Computed values

1. Sc$_{3}$IrO (Cmcm), (110) facet: r2SCAN electron work function 3.33 eV
2. PdSe (P42/mbc): G0W0 with spin-orbit coupling theoretical band-gap energy 0.67 eV [experiment: PdSe (P42/m): band gap 0.2 eV (thermal gap)]
3. cubic Y$_{2}$O$_{3}$: HSE06 theoretical minimum direct energy gap 5.71 eV [experiment: band gap 5.6 eV (approximate)]
4. C15b CaMgNi$_{4}$: r2SCAN ΔH$_{f}$ -0.14 eV/atom
5. sodalite-type Ca$_{4}$Al$_{6}$O$_{13}$: the study of doping limits (r²SCAN, against HSE06's band edges) n-type pinning energy below the CBM -0.87 eV, E$_{F}$ − E$_{V}$ at the p-type doping limit 1.14 eV
6. LuScTa2O8 (P2): r2SCAN net magnetization 0.00 μB per atom
7. MgAl$_{10}$O$_{16}$ (R3m), (11$\bar{2}$0) facet: r2SCAN surface energy γ 2.03 J/m²
8. Ca$_{2}$AlO$_{3}$I (P4/nmm): HSE06 theoretical minimum direct energy gap 4.38 eV
9. Hg$_{4}$Te$_{3}$Se (I$\bar{4}$2m): r²SCAN+rVV10 net magnetization 0.00 μB per atom
10. Zr$_{5}$Sb$_{3}$P (P6$_{3}$/mcm): r2SCAN G 61 GPa, Young modulus 155 GPa
11. chalcopyrite AgGaSe$_{2}$ (I$\bar{4}$2d): HSE06 theoretical band-gap energy 1.39 eV [experiment: band gap 1.8 eV (chalcopyrite, 298 K)]
12. Ca$_{6}$N$_{3}$HCl$_{2}$ (P$\bar{3}$m1): HSE06 theoretical band-gap energy 3.27 eV
13. Pr$_{17}$Dy$_{6}$YO$_{36}$ (P1): r2SCAN crystal density 6.60 g cm⁻³, energy above the convex hull of competing phases 4 meV/atom
14. LaPdPb (P-62m), (10-10) surface: r2SCAN surface energy γ 0.95 J/m²
15. GaGeO$_{3}$ (P$\bar{3}$1m): HSE06 theoretical band-gap energy 3.91 eV
16. NbMo$_{2}$Re (Immm): r2SCAN specific surface energy of the easiest face in its most favourable termination 2.89 J/m², Φ (lowest-energy face, lowest-energy termination) 4.58 eV
17. Ca$_{2}$Ge$_{3}$O$_{8}$ (C2/m): a hybrid's calculation of manganese's light (HSE06 ΔSCF on r²SCAN+U's structure, scaled to measurement) emission energy E$_{em}$ of Mn²⁺ 2.105 eV
18. LiCuSb (F$\bar{4}$3m): r2SCAN crystal density 5.88 g cm⁻³, energy above the convex hull of competing phases 0 meV/atom, cohesive energy E$_{c}$ 3.02 eV/atom, electronic density of states at the Fermi level N(E$_{F}$) 0.37 per eV per atom
19. YAP (YAlO$_{3}$): PBEsol bulk modulus B 203 GPa [experiment: bulk modulus 204 GPa (room-temperature measured value quoted from Poirier)]
20. La$_{2}$In (P$\bar{6}$m2), (11$\bar{2}$3) facet: r2SCAN electron work function 3.02 eV
21. SrNi$_{5}$As$_{3}$ (Cmcm), (001) facet, no spin: r2SCAN electron work function 2.78 eV
22. Ba4AsBr5 (Immm): r²SCAN+rVV10 ΔH$_{f}$ -2.24 eV/atom
23. Nb$_{3}$Sn (P4$_{2}$/n): r2SCAN bulk modulus B 159 GPa [experiment: Nb3Sn (A15, Pm-3n): bulk modulus 165 GPa (35 K, adiabatic)]
24. SbO$_{2}$(CH$_{4}$N$_{2}$)(CH$_{5}$PO$_{3}$N$_{2}$)$_{3}$(OH) (P1): HSE06+D3 volume per atom 9.2 Å^3/atom
25. La$_{4}$Pb$_{2}$Bi (I$\bar{4}$2d): r²SCAN+rVV10 G 26 GPa, Young modulus 67 GPa
26. orthorhombic Ca$_{2}$Ge: HSE06 theoretical minimum direct energy gap 0.74 eV, theoretical band gap with SOC 0.73 eV
27. V$_{20}$PdSi$_{4}$C$_{7}$ (Cmm2), (110) facet: r2SCAN surface energy γ 2.46 J/m²
28. Ca$_{2}$Cu$_{2}$HfS$_{5}$ (C2/m), (101) facet: the study of adsorption in HSE06 (starting from r²SCAN's structures) (remark: at this coverage) hydrogen adsorption energy calculated with the HSE06 hybrid functional 0.17 eV
29. BiSc$_{5}$Te$_{4}$ (Immm): r2SCAN bulk modulus B 66 GPa
30. SrPdIn$_{4}$ (Cmcm), element: In: r²SCAN, initial state alone mean initial-state E$_{B}$(In 3d5/2) 443.71 eV, range of initial-state In 3d5/2 binding energies across sites 0.07 eV
31. BeCdGe$_{2}$As$_{4}$ (I$\bar{4}$): r²SCAN+rVV10 ΔH$_{f}$ -0.15 eV/atom
32. Pt$_{5}$Te$_{4}$ (P2$_{1}$/c), N interstitial (N$_{\mathrm{i}}$): LDA binding energy of a single interstitial N atom -2.86 eV, volume change on inserting one N atom 10.5 Å^3, N-induced change in net cell magnetic moment (one atom added) 0.00 μ_B